{"compound": "orthorhombic InPSTe2", "space_group": "#44", "method": "OFR2", "computed band gap [eV]": 0.0}
{"compound": "monoclinic HgSnZn2Te4", "space_group": "#12", "method": "DFT-r2SCAN", "lattice constant a [Å]": 14.15, "lattice constant b [Å]": 4.211, "lattice constant c [Å]": 7.275, "density [g/cm³]": 7.475, "mean distance to the nearest neighbour [Å]": 2.880, "β of the conventional cell [°]": 100.1}
{"compound": "monoclinic C5H8F4N2O", "space_group": "#15", "method": "r2SCAN+D3(BJ)", "lattice constant a [Å]": 10.12, "lattice constant b [Å]": 10.52, "lattice constant c [Å]": 6.784, "density [g/cm³]": 1.802, "mean distance to the nearest neighbour [Å]": 1.228, "β of the conventional cell [°]": 106.2, "experiment": "a = 10.33, b = 10.607, c = 6.864 Å (93 K, on the paper's own axes)"}
{"compound": "tetragonal La2Hf2O5Se2", "space_group": "#139", "system": "ε_biax = +1.5% in the (001) plane, all other strains zero", "method": "DFT-PBEsol", "computed smallest direct gap [eV]": 1.867}
{"compound": "tetragonal Ba3In2O5Se", "space_group": "#123", "method": "DFT-r2SCAN", "bulk modulus [GPa]": 81}
{"compound": "tetragonal Al4Co5", "space_group": "#139", "method": "DFT-r2SCAN", "remark": "doubtful: the cell is unstable against strain in DFT", "shear modulus (Hill average) [GPa]": 96.18, "Young's modulus (Hill average) [GPa]": 239.9, "elastic constant C11 [GPa]": 225.8, "elastic constant C12 [GPa]": 136.3, "elastic constant C13 [GPa]": 114.2, "elastic constant C33 [GPa]": 243.1}
{"compound": "orthorhombic Y3Lu3Al2N", "space_group": "#42", "method": "HISS", "density of states within about 0.2 eV of the Fermi level [states/eV per atom]": 0.692}
{"compound": "orthorhombic Cu2GaAlSe4", "space_group": "#39", "method": "DFT-PBEsol", "energy relative to the I-42m order [meV/atom]": 24.00}
{"compound": "monoclinic NbCr2Se5S", "space_group": "#8", "system": "+1% axial strain in the [010] direction", "method": "rev-vdW-DF2", "volume [Å³/atom]": 20}
{"compound": "CoGa2S4", "space_group": "P-3m1", "method": "rVV10+SOC", "computed band gap [eV]": 0.0}
{"compound": "monoclinic RuAgCu2", "space_group": "#10", "system": "(001) plane strained biaxially by +2.4%", "method": "OFR2", "density of states within about 0.2 eV of the Fermi level [states/eV per atom]": 0.513, "mean Fermi velocity [10⁵ m/s]": 4.556, "energy relative to the unstrained cell [meV/atom]": 16.93, "mean in-plane stress, positive in tension [GPa]": 7.929}
{"compound": "hexagonal CuNi4In", "space_group": "#187", "method": "SevenNet-l3i5 (machine-learned potential)", "elastic constant C44 [GPa]": 10.68, "Poisson's ratio (Hill average)": 0.403}
{"compound": "monoclinic Cs2HgS2", "space_group": "#12", "method": "DFT-PBEsol", "volume [Å³/atom]": 38}
{"compound": "triclinic LiBaSbICl5", "space_group": "#1", "method": "DFT-HSE06", "computed band gap [eV]": 3.7}
{"compound": "rhombohedral CdMn3Se2Te2", "space_group": "#160", "system": "under 2 GPa", "method": "DFT-HSE06", "remark": "not the ground state", "computed band gap [eV]": 1.0}
{"compound": "rhombohedral ScNiCr2O6", "space_group": "#146", "system": "-3.6% axial strain in the [11-20] direction", "method": "WC", "net moment [μB/atom]": 0.3}
{"compound": "NbRhCo4", "space_group": "F-43m", "system": "spins parallel", "method": "DFT-PBEsol", "volume [Å³/atom]": 12}
{"compound": "Ag2RuBr6", "space_group": "R-3", "method": "LDA (VWN)", "largest spin moment on one atom [μB]": 0.949}
{"compound": "tetragonal Sr3Sc2O6", "space_group": "#139", "method": "DD-RSH-CAM", "computed smallest direct gap [eV]": 5.391}
{"compound": "Cd3SbCl3", "space_group": "Pm", "method": "DD-PBE0", "computed smallest direct gap [eV]": 1.907}
{"compound": "tetragonal PuOs2Ge2", "space_group": "#139", "method": "DFT-PBEsol", "density of states within about 0.2 eV of the Fermi level [states/eV per atom]": 2.008, "spin polarisation near the Fermi level [%]": 72.76, "largest spin moment on one atom [μB]": 5.036}
{"compound": "monoclinic Co2Pt2NiAl", "space_group": "#12", "system": "-1.5% axial strain in the [001] direction", "method": "EAM (force field)", "energy relative to the unstrained cell [meV/atom]": 1.483, "uniaxial stress, positive in tension [GPa]": -2.467}
{"compound": "Sc3GaAl2N6", "space_group": "Cm", "system": "-1.6% uniaxial strain along [001]", "method": "DFT-PBEsol", "volume [Å³/atom]": 12}
{"compound": "tetragonal VGeO4", "space_group": "#82", "method": "DFT-HSE06", "energy of formation [eV/atom]": -2.1}
{"compound": "monoclinic C34H24Te2", "space_group": "#15", "method": "rVV10", "volume [Å³/atom]": 10}
{"compound": "Cs2InBiI6", "space_group": "R3", "method": "SevenNet-0 (machine-learned potential)", "remark": "doubtful: it relaxed to a cell whose proportions differ from the given one's by over 8%", "volume [Å³/atom]": 52}
{"compound": "InTe2", "space_group": "P-3m1", "method": "rVV10", "density [g/cm³]": 6.411, "mean distance to the nearest neighbour [Å]": 3.060, "lattice constant a [Å]": 4.440, "lattice constant c [Å]": 5.614, "shortest distance from In to another atom [Å]": 3.060}
{"compound": "rhombohedral Ag6SbPSe6", "space_group": "#146", "method": "MACE-MPA-0 (machine-learned potential)", "energy of formation [eV/atom]": -0.1}
{"compound": "Al7As3Sb4", "space_group": "R3", "system": "on the lattice of Ga7As3Sb4", "method": "HSEsol", "computed smallest direct gap [eV]": 2.276}
{"compound": "triclinic ZnAuAg3", "space_group": "#1", "method": "DFT-r2SCAN", "volume [Å³/atom]": 17}
{"compound": "triclinic Sn4SiCGe4", "space_group": "#1", "system": "ε_biax = +1% in the (001) plane, all other strains zero", "method": "DFT-r2SCAN", "energy relative to the unstrained cell [meV/atom]": 2.049, "mean in-plane stress, positive in tension [GPa]": 1.536}
{"compound": "Ga3AlPSb3", "space_group": "R3m", "method": "DFT-r2SCAN", "density of states within about 0.2 eV of the Fermi level [states/eV per atom]": 0.032}